First-principles data

crystal & space group & functional & result & observed \\
\hline
Zn$_{2}$HgTe$_{3}$ & Cc, monoclinic & HSE06 & theoretical minimum vertical gap between the valence and conduction bands 1.44 eV & - \\
Bi$_{2}$GeTe$_{4}$ & R3m, rhombohedral & HSE06 & theoretical minimum vertical gap between the valence and conduction bands 0.57 eV; theoretical E$_{gap}$ with SO coupling 0.00 eV & Bi2GeTe4 (R-3m): band gap = 0.2 eV; Bi2GeTe4 (trigonal, R-3m): band gap = 0.19 eV \\
rocksalt calcium oxide & - & HSE06 & theoretical minimum vertical gap between the valence and conduction bands 5.73 eV; density 3.37 g/cc; decomposition energy (negative if stable) -919 meV/atom & smallest direct gap = 6.88 eV (NaCl structure, 2 K, at X), density = 3.32 g/cm³ (theoretical density) \\
Sr3SnCl8 & I4/mmm & HSE06 & theoretical minimum vertical gap between the valence and conduction bands 5.07 eV; theoretical E$_{gap}$ with SO coupling 4.55 eV & - \\
BeCd$_{3}$S$_{4}$ & I$\bar{4}$2m, tetragonal & HSE06+D3 & theoretical minimum vertical gap between the valence and conduction bands 2.82 eV; theoretical E$_{gap}$ with SO coupling 2.80 eV; density 4.64 g/cc; decomposition energy (negative if stable) 28 meV/atom & - \\
stannite copper zinc germanium selenide & - & HSE06 & theoretical minimum vertical gap between the valence and conduction bands 0.85 eV & Cu2ZnGeSe4 (I-4): band gap = 1.38 eV (powder, diffuse reflectance) \\
SbO$_{5}$P & C2/c, monoclinic & HSE06 & theoretical minimum vertical gap between the valence and conduction bands 4.81 eV; theoretical E$_{gap}$ with SO coupling 4.81 eV & - \\
LiInF4 & Pbcn & HSE06 & theoretical minimum vertical gap between the valence and conduction bands 6.64 eV; theoretical E$_{gap}$ with SO coupling 6.64 eV; density 4.65 g/cc; decomposition energy (negative if stable) -7 meV/atom & - \\
Zn$_{2}$CdSe$_{3}$ & Cc, monoclinic & HSE06 & theoretical minimum vertical gap between the valence and conduction bands 2.02 eV; theoretical E$_{gap}$ with SO coupling 1.89 eV & - \\
clinopyroxene MgGeO3 & C2/c & HSE06 & theoretical minimum vertical gap between the valence and conduction bands 4.78 eV; theoretical E$_{gap}$ with SO coupling 4.64 eV; density 4.40 g/cc; decomposition energy (negative if stable) -15 meV/atom & MgGeO3 (Pbca): optical gap = 5.68 eV (polycrystal, 295 K, diffuse reflectance); MgGeO3 (ilmenite, R-3): density = 4.97 g/cm³ \\
MnMgO$_{3}$ & R$\bar{3}$, rhombohedral & HSE06 & theoretical minimum vertical gap between the valence and conduction bands 4.26 eV & - \\
Al$_{2}$Ag$_{2}$TeSe$_{3}$ & C2, monoclinic & HSE06 & theoretical minimum vertical gap between the valence and conduction bands 2.20 eV & - \\
WScN$_{3}$ & R3c, rhombohedral & HSE06 & theoretical minimum vertical gap between the valence and conduction bands 2.51 eV; theoretical E$_{gap}$ with SO coupling 2.34 eV & - \\
ZrSe2 & P-3m1 & HSE06+D3 & theoretical minimum vertical gap between the valence and conduction bands 1.56 eV; theoretical E$_{gap}$ with SO coupling 0.42 eV; density 5.81 g/cc; decomposition energy (negative if stable) -86 meV/atom & smallest direct gap = 1.61 eV, optical gap = 1.2 eV (nominal composition, actually Se-deficient, optical measurements), density = 5.48 g/cm³ (hexagonal) \\
NbAgCs$_{2}$Se$_{4}$ & Fddd, orthorhombic & HSE06 & theoretical minimum vertical gap between the valence and conduction bands 2.80 eV & - \\
Na$_{3}$GeSe$_{3}$ & P2$_{1}$/c, monoclinic & HSE06 & theoretical minimum vertical gap between the valence and conduction bands 2.94 eV; theoretical E$_{gap}$ with SO coupling 2.87 eV & - \\
ZrOTe & P4/nmm, tetragonal & HSE06 & theoretical minimum vertical gap between the valence and conduction bands 1.57 eV; theoretical E$_{gap}$ with SO coupling 1.09 eV & - \\
In$_{2}$Cu$_{2}$SeS$_{3}$ & C2, monoclinic & HSE06 & theoretical minimum vertical gap between the valence and conduction bands 1.12 eV & CuInS1.5Se0.5 (alloy, I-42d): band gap = 1.3 eV (film, spray pyrolysis) \\
ScLa$_{3}$O$_{6}$ & R$\bar{3}$, rhombohedral & HSE06 & theoretical minimum vertical gap between the valence and conduction bands 5.63 eV; theoretical E$_{gap}$ with SO coupling 5.62 eV; density 5.64 g/cc; decomposition energy (negative if stable) 32 meV/atom & - \\
GaScO$_{3}$ & Pnma, orthorhombic & HSE06 & theoretical minimum vertical gap between the valence and conduction bands 6.22 eV & - \\
kesterite SnZnCuAgS$_{4}$ & - & HSE06 & theoretical minimum vertical gap between the valence and conduction bands 1.35 eV; theoretical E$_{gap}$ with SO coupling 1.35 eV & SnZnCuAgS4 (I-4): band gap = 1.57 eV (film, reflectance) \\
V$_{2}$ScK$_{2}$CsO$_{8}$ & P$\bar{3}$m1, trigonal & HSE06 & theoretical minimum vertical gap between the valence and conduction bands 4.83 eV & - \\
WPb$_{2}$O$_{5}$ & C2/m, monoclinic & HSE06 & theoretical minimum vertical gap between the valence and conduction bands 4.29 eV & WPb2O5 (C2/c): band gap = 3.4 eV (powder, UV/Vis reflectance edge) \\
VTl$_{3}$Se$_{4}$ & I$\bar{4}$3m, cubic & HSE06 & theoretical minimum vertical gap between the valence and conduction bands 2.30 eV & - \\
Bi$_{2}$Ca$_{2}$O$_{5}$ & P2$_{1}$/m, monoclinic & HSE06 & theoretical minimum vertical gap between the valence and conduction bands 3.33 eV; theoretical E$_{gap}$ with SO coupling 3.15 eV; density 5.82 g/cc; decomposition energy (negative if stable) 30 meV/atom & Bi2Ca2O5 (P-1): density = 6.468 g/cm³ (from XRD lattice parameters) \\
platinum(II) sulfate & C2/c, monoclinic & HSE06 & theoretical minimum vertical gap between the valence and conduction bands 3.68 eV; theoretical E$_{gap}$ with SO coupling 3.58 eV & - \\
Mo$_{3}$Ba$_{4}$O$_{10}$ & P2$_{1}$, monoclinic & HSE06 & theoretical minimum vertical gap between the valence and conduction bands 0.98 eV & - \\
vacancy-ordered double perovskite cesium hexabromostannate & - & HSE06 & theoretical minimum vertical gap between the valence and conduction bands 2.50 eV; theoretical E$_{gap}$ with SO coupling 2.39 eV & - \\
AlGeSe & R$\bar{3}$m, rhombohedral & HSE06 & theoretical minimum vertical gap between the valence and conduction bands 1.45 eV & - \\
CaCuVO4 & Cmcm & HSE06 & theoretical minimum vertical gap between the valence and conduction bands 2.56 eV & - \\
delafossite copper aluminum oxide & R$\bar{3}$m, rhombohedral & B3LYP & theoretical minimum vertical gap between the valence and conduction bands 4.51 eV; density 4.98 g/cc; decomposition energy (negative if stable) -22 meV/atom & density = 5.06 g/cm³ (delafossite) \\
V$_{2}$Te$_{2}$O$_{9}$ & Fdd2, orthorhombic & HSE06 & theoretical minimum vertical gap between the valence and conduction bands 3.59 eV; theoretical E$_{gap}$ with SO coupling 3.59 eV & optical gap = 2.0 eV (roughly, from the cutoff near 620 nm, at an unstated temperature, by optical transmission, on a single crystal) \\